| Compound | Symmetry | Case | Method | Remark | Result | experiment |
|---|---|---|---|---|---|---|
| BN | Fmm2 | - | r2SCAN | - | harmonic average of the effective mass of holes over crystal directions 0.940 m_0 | - |
| half-Heusler ScNiSb | - | - | PBEsol | - | average volume per atom 18.3 Å³/atom | - |
| diamond (carbon) | - | - | r2SCAN | - | average volume per atom 5.6 Å³/atom | volume 5.67 Å³/atom (diffraction) |
| tetragonal Li2SiN2 | No. 139 | in the unit cell of Li2CN2 | r2SCAN | - | average electron effective mass 0.33 m_0 | - |
| Ni3Sn2Te2 | R-3m | - | PW91 | doubtful: it includes the strain energy of another functional's geometry | formation energy from the elements -0.10 eV/atom | - |
| rhombohedral GaBAs2 | No. 160 | +3% [0001] uniaxial strain | PBEsol | - | elastic strain energy 10.10 meV atom⁻¹; uniaxial stress (tension positive) 5.885 GPa | - |
| cubic TiWRuAl | No. 216 | - | PBE | - | wavenumber of the lowest-lying optical phonon at the Brillouin zone centre (negative if imaginary) 29.77 cm⁻¹ | - |
| L11 PtCu | - | - | PBE | - | wavenumber of the lowest-lying optical phonon at the Brillouin zone centre (negative if imaginary) 100.7 cm⁻¹ | - |